Simulation summary

According to HSE06, TlRb₂SbCl₆ in Fm3̄m, No. 225 has a theoretical Eg (direct) of 1.99 eV. According to r2SCAN+U, CoAgF₃ in R3̄, No. 148 has a theoretical Eg (direct) of 1.95 eV. According to r2SCAN+rVV10, ZnRbSb in P6₃/mmc, No. 194 has a theoretical Eg (direct) of 0.94 eV. According to r²SCAN, GeReF8 in C2221 has a theoretical Eg (direct) of 1.56 eV. At the HSE06 level, rock salt RbF in Fm3̄m, No. 225 shows a theoretical Eg (direct) of 7.92 eV. Experiment gives it an optical gap of 9.5 eV (lowest absorption peak). At the r2SCANh level, TiZrSr₂O₆ in Fm3̄m, No. 225 shows a theoretical Eg (direct) of 3.79 eV, a density of 5.27 g/cm3 and an energy relative to competing phases of 25 meV/atom. According to HSE06, Be₃LiNa₂As₃ in R3m, No. 160 has a theoretical Eg (direct) of 1.80 eV. At the HSE06 level, NiLi₂F₆ in P4₂/mnm, No. 136 shows a theoretical Eg (direct) of 4.12 eV. According to HSEsol, CsGaI4 in Pnma has a theoretical Eg (direct) of 3.30 eV, a theoretical band-gap energy (incl. SOC) of 3.07 eV, a density of 4.14 g/cm3 and an energy relative to competing phases of 16 meV/atom. According to r²SCAN, BaSrHf2O6 in Imm2 has a theoretical Eg (direct) of 4.53 eV. According to r2SCAN+rVV10, Se₁₈Br₂ in C2, No. 5 has a theoretical Eg (direct) of 1.25 eV. According to HSE06, Ca2SnO4 in Pbam has a theoretical Eg (direct) of 4.57 eV. Experimentally, Ca2SnO4 (Pbam) has a band gap of 5.05 eV. At the GGA-PBE level, tetragonal InKRb₂F₆ shows a theoretical Eg (direct) of 5.41 eV. According to HSE06, AlNaO₂ in Pna2₁, No. 33 has a theoretical Eg (direct) of 5.74 eV. At the r2SCAN+U level, wurtzite CoO in P63mc shows a theoretical Eg (direct) of 1.33 eV. According to GGA-PBE, LuKO₂ in P6₃/mmc, No. 194 has a theoretical Eg (direct) of 3.55 eV. At the HSE06 level, LiNaTe in P6₃mc, No. 186 shows a theoretical Eg (direct) of 3.00 eV. According to HSE06, AgLuTe₂ in R3̄m, No. 166 has a theoretical Eg (direct) of 2.53 eV. According to HSE06, HfLi₂N₂ in P3̄m1, No. 164 has a theoretical Eg (direct) of 3.85 eV. At the HSE06 level, wolframite-type TaInO₄ shows a theoretical Eg (direct) of 5.53 eV, a theoretical band-gap energy (incl. SOC) of 5.33 eV, a density of 8.25 g/cm3 and an energy relative to competing phases of -54 meV/atom. According to HSE06, PbLi₂GeO₄ in I4̄2m, No. 121 has a theoretical Eg (direct) of 4.35 eV. According to HSE06, Li2ZrSiO5 in P4/nmm has a theoretical Eg (direct) of 6.78 eV. At the HSE06 level, CuNdOTe in P4/nmm, No. 129 (remark: 4f levels left out) shows a theoretical Eg (direct) of 2.61 eV. According to HSE06, BiCs₄SbCl₁₂ in R3̄m, No. 166 has a theoretical Eg (direct) of 1.38 eV. At the HSE06 level, Sn₂BO₃I in P321, No. 150 shows a theoretical Eg (direct) of 3.15 eV. At the HSE06 level, MgCuP in Pnma shows a theoretical Eg (direct) of 1.45 eV. At the HSE06 level, PbRbBr₃ in Pnma, No. 62 shows a theoretical Eg (direct) of 3.76 eV. According to HSE06, Bi₂Cs₃Br₉ in R3m, No. 160 has a theoretical Eg (direct) of 3.85 eV. Experiment gives Bi2Cs3Br9 (layered vacancy-ordered triple perovskite, P-3m1) an optical gap of 2.58 eV (powder, 300 K, diffuse reflectance). According to r2SCAN+rVV10, FeCl₂ in P6₃/mmc, No. 194 has a theoretical Eg (direct) of 0.14 eV. At the HSE06 level, W₅Ba₁₀Li₆O₂₈ in I4̄, No. 82 shows a theoretical Eg (direct) of 4.26 eV, a theoretical band-gap energy (incl. SOC) of 4.22 eV, a density of 6.52 g/cm3 and an energy relative to competing phases of 45 meV/atom. At the HSE06 level, AgK₃Te₂ in R3̄c, No. 167 shows a theoretical Eg (direct) of 3.06 eV. According to HSE06, NaBPO₄F in P2₁, No. 4 has a theoretical Eg (direct) of 7.91 eV.